| Crystal | Space group | Case | measured | Method | Calculated lowest direct bandgap [eV] |
|---|---|---|---|---|---|
| paraelectric CsH2PO4 | - | - | - | HSE06+D3 | 7.34 |
| SrHI3O9 | P2_1/c, no. 14 | - | - | r²SCANh | 4.54 |
| Re4Si7 | Cm | - | ReSi1.75 (alloy, triclinic, P1): smallest direct gap 0.36 eV (298 K, optical measurements) | PBE0 | 1.15 |
| Tl2Hg3Se4 | C2/c, no. 15 | - | optical gap 1.57 eV (at an unstated temperature) | PBE | 1.43 |
| Tl2TeBr6 | P4/mnc, no. 128 | structure relaxed with r2SCAN+rVV10 | optical gap 2.06 eV (optical) | LC-ωPBE | 6.99 |
| K3Ta2AsSe11 | Cc, no. 9 | - | - | PBE+D3 | 1.19 |
| Bi3(TeO6)(BO3) | P6_3, no. 173 | - | - | revPBE | 2.85 |
| orthorhombic LaFeO3 | Pnma, no. 62 | structure optimized with r2SCAN+U | - | G0W0 from r²SCAN | 2.86 |